## LaH2I (R-3m), +4.5% shear strain between [11-20] and [1-100]
LDA results
energy relative to the unstrained cell: 4.562 meV/atom
shear stress: 1.673 GPa

## BiSb3S4Te2 (Cm)
HSE06+D3(BJ) results
remark: doubtful: the cell and its end members may not have kept one structure
energy of mixing from Bi2S2Te and Sb2S2Te in the R3m structure: -10.20 meV/atom

## ordered K0.5Rb0.5ClF (Cmcm)
r2SCAN+D4 results
highest zone-centre vibration of the computed cell: 433.8 cm⁻¹
energy of mixing from RbClF and KClF in the I4/mmm structure: 6.563 meV/atom

## HfAgCu (P4/nmm)
r2SCAN results
formation energy: -0.03 eV/atom

## Ga2AlBP4 (R3m)
PBEsol results
remark: without LO-TO splitting
highest zone-center phonon: 718 cm-1

## NaIn2GaCl4 (P2/m)
SCAN results
remark: doubtful: it includes the strain energy of another functional's geometry
formation energy: -1.15 eV/atom

## KClF2 (R-3m)
r2SCANh results
calculated band gap: 4.71 eV

## Mo7Ag (P4/mmm)
PBEsol results
volume: 15.5 Å³/atom

## SrCa4Mg (P4/mmm)
GAM results
lowest optical phonon at the zone centre (negative if imaginary): 59.82 cm⁻¹

## ZrAgGa2 (P4/mmm), at 6 GPa
r2SCAN+SOC results
density of states within about 0.2 eV of the Fermi level: 0.319 states/eV per atom
mean Fermi velocity: 6.901 10⁵ m/s

## Y4Sc2C3 (C2/m)
optPBE-vdW results
density of states within about 0.2 eV of the Fermi level: 0.904 states/eV per atom

## MoP2 (C2/m), -3% biaxial strain in the (001) plane
r2SCAN+D3(BJ) results
remark: doubtful: the average over energy may be far from the value at the Fermi level itself, and can even change the other way
density of states within about 0.2 eV of the Fermi level: 0.175 states/eV per atom

## HgF2 (Fm-3m)
TPSSh results
calculated band gap: 2.13 eV

## Mg4IrRhSn2 (P-6m2)
HISS results
calculated band gap: 0.00 eV

## YLu3Sb2S2 (Cm)
HSE06 results
calculated band gap: 0.00 eV

## ordered Ni4Sn0.5Ge0.5 (C2/m), on the lattice of Pd8SnGe
PBEsol+DMFT results
largest lasting moment of a d shell in the paramagnet: 0.395 μB
largest instantaneous moment of a d shell: 1.036 μB
mass enhancement of the quasiparticles: 2.587

## Hg4ZnS2Te3 (R3m)
Stillinger-Weber (force field) results
elastic constant C44: 16.35 GPa
Poisson's ratio (Hill average): 0.351
longitudinal speed of sound in a polycrystal: 3.106 km/s
transverse speed of sound in a polycrystal: 1.487 km/s
elastic Debye temperature: 162.2 K

## Hf2Mn3Ga (R-3m)
HSE06 results
formation energy: 0.64 eV/atom

## BaCdBiF (P4/nmm)
PET-MAD-S 1.6 (machine-learned potential) results
remark: doubtful: the cell is unstable against strain in DFT
bulk modulus: 35 GPa

## α-SeO2, -3% biaxial strain in the (001) plane
HISS results
calculated band gap: 5.75 eV

## ordered RhAsSe0.25S0.75 (R3)
HSE06 results
highest zone-centre vibration of the computed cell: 390.3 cm⁻¹
energy of mixing from RhAsS and RhAsSe in the P213 structure: 9.717 meV/atom

## ZrSi4C5 (I-4)
GFN1-xTB (tight binding) results
shear modulus (Hill average): 79.75 GPa
Young's modulus (Hill average): 209.2 GPa
elastic constant C11: 266.4 GPa
elastic constant C12: 138.9 GPa
elastic constant C13: 147.8 GPa

## Pb3CaTe4 (Cmmm)
BEEF-vdW results
remark: doubtful
hole mass (harmonic mean over directions): 0.159 m_e

## In2AlP2Sb (Cm)
AFQMC results
cohesive energy: 3.480 eV/atom

## Mo3Cu (Pm-3n)
r2SCAN results
density of states within about 0.2 eV of the Fermi level: 0.720 states/eV per atom
shear modulus (Hill average): 104.1 GPa
Young's modulus (Hill average): 274.4 GPa
elastic constant C11: 468.1 GPa
elastic constant C12: 142.9 GPa
elastic constant C44: 76.60 GPa

## HfTi2N2 (Immm)
LDA results
volume: 11.8 Å³/atom

## Sr2PtSe (R-3m)
HSE06 results
calculated smallest direct gap: 1.892 eV

## wurtzite GaN (P6_3mc), +2% biaxial strain in the (10-10) plane
PBEsol results
remark: without LO-TO splitting
highest zone-center phonon: 648 cm-1
experimental value: unstrained GaN (P63mc): highest zone-centre phonon = 692 cm⁻¹ (300 K, inelastic x-ray scattering)

## CoPt3Ni4 (P4/mmm)
MACE-MPA-0 (machine-learned potential) results
volume: 12.9 Å³/atom

## In2Al4P3As3 (P3m1), +2% biaxial strain in the (0001) plane
PET-OMAD-S (machine-learned potential) results
volume: 23.9 Å³/atom

## ZrTiNb2N4 (Pmmm), on the lattice of ZrTiV2N4
r2SCAN results
mean distance to the nearest neighbour: 2.109 Å
mean distance from the Nb site to its 6 nearest neighbours: 2.143 Å

## InCrO2 (R-3m), +1% biaxial strain in the (11-20) plane
MACE-MPA-0 (machine-learned potential) results
remark: without LO-TO splitting
highest zone-center phonon: 558 cm-1